Computed values

Experiment gives ScAl3 (Pm-3m) a formation enthalpy of -174 kJ/mol, or -0.451 eV/atom (L12 ordered cubic, 300 K). At the LAK level, L12 scandium trialuminide shows a formation enthalpy of -0.5 eV/atom. Measurements on KAl3(SO4)2(OH)6 (R-3m) find a formation enthalpy of -5169.8 kJ/mol (alunite, 298 K, synthetic, almost stoichiometric). At the revPBE level, alunite (KAl3(SO4)2(OH)6) shows a formation enthalpy of -1.7 eV/atom. According to PET-MAD (a learned potential that was trained on r2SCAN), at its own relaxed structure and not DFT's, Heusler Pd2HfIn has a formation enthalpy of -0.7 eV/atom. According to BEEF-vdW, CsBiGeS4 in P21/c has a formation enthalpy of -0.7 eV/atom.